Sb<sub>4</sub>O<sub>5</sub>Cl<sub>2</sub> [P2<sub>1</sub>/c, monoclinic], Se substituting for Cl (Se<sub>Cl</sub>), 1-in-8 replacement
functional: HSE06 hybrid DFT
calculated largest eigenvalue gap in the neighborhood of the Fermi level: 2.136 eV
calculated gap between the highest occupied and lowest unoccupied levels: 1.252 eV
total magnetic moment per cell: 1 μ_B
largest on-site spin moment: 0.478 μ_B
measured: undoped Sb4O5Cl2 (monoclinic, P21/c): band gap 3.36 eV (powder, UV-vis diffuse reflectance)

D022 TaAl<sub>3</sub> [I4/mmm, tetragonal], vanadium substituting for Ta, 1-in-9 replacement
functional: OFR2
D(E) averaged from about 0.4 eV below to about 0.4 eV above E<sub>F</sub>: 0.189 states/eV per atom

K<sub>2</sub>ZrTaO<sub>6</sub> [Fm-3m, cubic], neutral Zr vacancy (V<sub>Zr</sub>), 40-atom host supercell
functional: HSE12
D(E) averaged from about 0.4 eV below to about 0.4 eV above E<sub>F</sub>: 0.450 states/eV per atom

NaO(110) surface [Cmce, orthorhombic], 6.4 Å thick film
functional: PBEsol+D3
ionization energy: 2.78 eV

S [P3<sub>2</sub>, trigonal]
functional: DD-r2SCANH
calculated largest eigenvalue gap in the neighborhood of the Fermi level: 3.481 eV
calculated gap between the highest occupied and lowest unoccupied levels: 3.481 eV
measured: S (orthorhombic, Fddd): band gap 2.6 eV

RbNaHg<sub>2</sub>Br<sub>6</sub>(11-20) surface [R-3, rhombohedral], 10.7 Å thick film
functional: HSE06 hybrid DFT
conduction band minimum below the vacuum level: 3.67 eV

Lu<sub>2</sub>Ni<sub>2</sub>In [P4/mbm, tetragonal]
functional: DFT (PBEsol)
D(E) averaged from about 0.4 eV below to about 0.4 eV above E<sub>F</sub>: 0.681 states/eV per atom

La4Ir3RhAu2 [Cm]
functional: MACE-MPA-0 (machine-learned potential)
G<sub>H</sub>: 26.01 GPa
Young's modulus (Voigt–Reuss–Hill average): 71.02 GPa
maximum phonon frequency at Γ (simulation cell): 130.1 cm-1
energy of mixing ΔE<sub>mix</sub> (reference states: La<sub>2</sub>Rh<sub>2</sub>Au and La<sub>2</sub>Ir<sub>2</sub>Au, both in space group Cmmm): 0.248 meV/atom
ν<sub>H</sub>: 0.365
polycrystalline longitudinal elastic wave velocity v<sub>l</sub>: 3.280 km/s